Computed values

## TlSn2SbO8 in No. 65
DFT-HSE06 results
calculated min. direct gap: 2.06 eV
calculated energy gap including spin-orbit interaction: 1.71 eV
calculated minimum vertical band gap in the presence of SOC: 2.08 eV

## tantalum pentoxide in No. 59
GW (G₀W₀@r2SCAN) results
calculated min. direct gap: 4.92 eV
quasiparticle renormalization factor Z at the VBM: 0.75
spectral weight of the quasiparticle peak at the CBM: 0.81
calculated energy gap including spin-orbit interaction: 4.17 eV
calculated minimum vertical band gap in the presence of SOC: 4.89 eV
measured: Ta2O5 (Amm2): band gap = 4.0 eV (powder, diffuse reflectance); Ta2O5 (phase not stated): band gap = 4.2 eV (300 K)

## KCmGeS4 in No. 4
DFT-HSE06 results
calculated min. direct gap: 3.54 eV
calculated energy gap including spin-orbit interaction: 3.36 eV

## NaCeTiO4 in No. 129
DFT-HSE06 results
calculated min. direct gap: 1.82 eV

## sodium yttrium borohydride in No. 20
DFT-HSE06 results
calculated min. direct gap: 7.30 eV
calculated energy gap including spin-orbit interaction: 7.22 eV

## FrEuBr3 in No. 63
DFT-HSE06 results
calculated min. direct gap: 3.15 eV
calculated energy gap including spin-orbit interaction: 2.85 eV

## CsMgP in No. 129
DFT-HSE06 results
calculated min. direct gap: 2.01 eV
calculated energy gap including spin-orbit interaction: 1.93 eV

## Sn4SI6 in C2/m
DFT-HSE06 results
calculated min. direct gap: 1.83 eV
calculated energy gap including spin-orbit interaction: 1.62 eV
calculated minimum vertical band gap in the presence of SOC: 1.70 eV

## LiTlZrF6 in No. 163
DFT-HSE06 results
calculated min. direct gap: 6.85 eV
calculated energy gap including spin-orbit interaction: 6.42 eV
calculated minimum vertical band gap in the presence of SOC: 6.57 eV

## LiSiBS4 in No. 82
DFT-HSE06 results
calculated min. direct gap: 4.06 eV
calculated energy gap including spin-orbit interaction: 4.05 eV

## C18H20N2O4S2 in No. 2
DFT-HSE06 results
calculated min. direct gap: 4.12 eV
calculated energy gap including spin-orbit interaction: 3.94 eV

## Ca2NiTeO6 in No. 14
DFT-HSE06 results
calculated min. direct gap: 4.21 eV
calculated energy gap including spin-orbit interaction: 4.21 eV

## TlMgPuO6 in No. 102
DFT-HSE06 results
calculated min. direct gap: 2.32 eV

## Cu2Ge3O8 in No. 12
DFT-HSE06 results
calculated min. direct gap: 3.76 eV

## Cs2SeBr6 in Fm-3m
DFT-HSE06 results
calculated min. direct gap: 2.76 eV
calculated energy gap including spin-orbit interaction: 2.41 eV
calculated minimum vertical band gap in the presence of SOC: 2.63 eV

## Li2Tl2NpS4 in No. 12
DFT-HSE06 results
calculated min. direct gap: 2.44 eV

## ZrSn2Cl8 in No. 12
DFT-HSE06 results
calculated min. direct gap: 3.42 eV
calculated energy gap including spin-orbit interaction: 3.24 eV
calculated minimum vertical band gap in the presence of SOC: 3.41 eV

## K3AuBr2 in No. 139
DFT-HSE06 results
calculated min. direct gap: 3.60 eV
calculated energy gap including spin-orbit interaction: 3.44 eV
calculated minimum vertical band gap in the presence of SOC: 3.53 eV

## NdSiBO5 in No. 144
DFT-r2SCAN results
remark: 4f levels left out
calculated min. direct gap: 6.10 eV

## CdGaAlS4 in No. 82
DFT-HSE06 results
calculated min. direct gap: 3.57 eV
calculated energy gap including spin-orbit interaction: 3.56 eV

## C14H10BrMnN2O3S in P-1
DFT-HSE06 results
calculated min. direct gap: 3.16 eV
calculated energy gap including spin-orbit interaction: 3.13 eV

## Cd3Te2Se in No. 9
GW (G₀W₀@r2SCAN) results
calculated min. direct gap: 1.66 eV
quasiparticle renormalization factor Z at the VBM: 0.77
spectral weight of the quasiparticle peak at the CBM: 0.80
calculated energy gap including spin-orbit interaction: 1.45 eV
calculated minimum vertical band gap in the presence of SOC: 1.45 eV

## Bi2Cu(SeO3)4 in P21/c
DFT-HSE06 results
calculated min. direct gap: 3.97 eV
calculated energy gap including spin-orbit interaction: 3.80 eV

## Nd2(XeF2)5(AsF6)6 in C2/m
DFT-HSE06 results
remark: 4f levels left out
calculated min. direct gap: 4.83 eV
calculated energy gap including spin-orbit interaction: 4.69 eV
calculated minimum vertical band gap in the presence of SOC: 4.69 eV